PET-MAD-S 1.6 (machine-learned potential) gives tetragonal Rb2Sc2As2S (space group I4/mmm) (remark: without LO-TO splitting) a highest-frequency Γ mode without LO–TO splitting of 441 cm-1. HSE06+D3 gives triclinic C4H8N3O4P (space group P1) (pressure: 4.5 GPa) a d_max from P to its first coordination shell of 1.557 Å and a volume change of -15.67 %. mBEEF gives trigonal W3TaS2Se4Te2 (space group P3m1) (ordered, space group P3m1, 4% unlike pairs) (remark: doubtful: it includes the strain energy of another functional's geometry) a formation energy from the elements of -0.46 eV per atom. SCAN0 predicts that β-GaSe (+2% [11-20] uniaxial strain) has a theoretical band-gap energy of 2.57 eV. In experiments on unstrained GaSe (P63/mmc), the band gap is 2.0 eV. GGA-PBEsol gives rhombohedral MoTiCSi (space group R3m) a cell volume per atom of 12.8 A^3/atom. HSE predicts that monoclinic FeCoPd4Ni10 (space group C2/m) (+0.5% [010] uniaxial strain) has a magnetic moment of 0.91 μB per atom. B3PW91 predicts that Ga2Al2NAs3 (space group P3m1) has a theoretical minimum direct band gap of 0.439 eV. HSE gives cubic KBaSb (space group F-43m) a bulk modulus K of 20 GPa. GGA-PBEsol predicts that cubic VNbFe4 (space group F-43m) (remark: doubtful) has a cell volume per atom of 11.9 A^3/atom. DFT-LDA gives trigonal HfVSnS6 (space group P3m1) (spin-unpolarized) (remark: doubtful: it includes the strain energy of another functional's geometry) a total energy referenced to the ferromagnetically initialised calculation of 95.14 meV per V atom. WC predicts that cubic Ti2CoMg (space group F-43m) (constrained to the Mn2CoMg lattice) has a theoretical band-gap energy of 0.00 eV. Stillinger-Weber (force field) predicts that trigonal Hg2Zn4SeTe5 (space group P3m1) has a min. optical phonon freq. at Γ (imag. as negative) of 24.10 cm-1. RS-DDH gives cubic FrKGaAgCl6 (space group F-43m) (constrained to the FrKScAgCl6 lattice) a theoretical band-gap energy of 3.46 eV. PBEsol+SOC predicts that monoclinic Mn2VS4 (space group C2/m) has a magnetic moment of 0.74 μB per atom. MS0 predicts that Si5GeSn4 (space group R3m) (remark: doubtful: it includes the strain energy of another functional's geometry) has a formation energy from the elements of 0.17 eV per atom. BEEF-vdW gives Hf5TiC4N2 (space group C2/m) a cell volume per atom of 12.0 A^3/atom. GGA-PBEsol gives tetragonal HfTi5Fe4Cu2 (space group I4/mmm) a theoretical band-gap energy of 0.00 eV. GGA-PBEsol gives tetragonal Ta4Ru2NiAl9 (space group P4mm) a cell volume per atom of 15.0 A^3/atom. PET-OMat-S (machine-learned potential) gives In4B3N2As5 (space group R3m) a formation energy from the elements of 0.24 eV per atom. N12 predicts that orthorhombic Ba2IrPdIn4 (space group Amm2) has an electronic DOS in a window of about ±0.2 eV centered on the Fermi energy of 0.471 states/eV per atom. optB88-vdW gives monoclinic TiSeTe (space group P21/m) an electronic DOS in a window of about ±0.2 eV centered on the Fermi energy of 0.379 states/eV per atom. r²SCAN predicts that tetragonal W5Mn3 (space group P4/mmm) has an electronic DOS in a window of about ±0.2 eV centered on the Fermi energy of 0.963 states/eV per atom, a spin polarization around the Fermi energy of 66.30 % and a highest spin magnetic moment among all atomic sites of 2.447 μ_B. WC gives cubic perovskite BaVO3 a cell volume per atom of 12.0 A^3/atom. r²SCAN gives orthorhombic ordered NaSi0.75Ge0.25 (space group Pmm2) (biaxially strained by +1% in the (010) plane) a cell volume per atom of 24.3 A^3/atom. BEEF-vdW gives Pb2Sn2S3Te (space group Pmm2) (-3.6% uniaxial strain along [100], other dimensions held) a strain energy of 9.273 meV/atom and an axial stress under uniaxial loading (tensile positive) of -2.809 GPa. GGA-PBEsol predicts that tetragonal ordered Mg0.4Cd0.6S (space group I-4m2) has a cell volume per atom of 23.8 A^3/atom. HSE06+D3(BJ) gives rhombohedral Tl2Ga2S3Se (space group R3m) a theoretical band-gap energy of 0.87 eV. HSE gives tetragonal Pb2NiO3F (space group P4/nmm) a magnetic moment of 0.16 μB per atom. PET-OMat-S (machine-learned potential) predicts that triclinic Sn2Te3 (space group P1) (biaxially strained by +1% in the (001) plane) has a cell volume per atom of 34.8 A^3/atom. r²SCAN gives defect pyrochlore PbSnO3 (pressure: 2 GPa) a cell volume per atom of 14.8 A^3/atom. As measured, PbSnO3 (Fd-3m) at ambient pressure has a volume of 15.39 Å³/atom (diffraction). GW (G0W0@PBE) gives chalcopyrite CuGaTe2 (-0.5% [110] uniaxial strain) a theoretical band-gap energy of 0.98 eV. Measurements on unstrained CuGaTe2 (chalcopyrite, I-42d) find a band gap of 1.23 eV. rSCAN gives wurtzite AlAs (+2% uniaxial deformation along [0001], cell otherwise fixed) a mh* (harmonic average over directions) of 0.310 m_e, a strain energy of 4.455 meV/atom and an axial stress under uniaxial loading (tensile positive) of 3.099 GPa.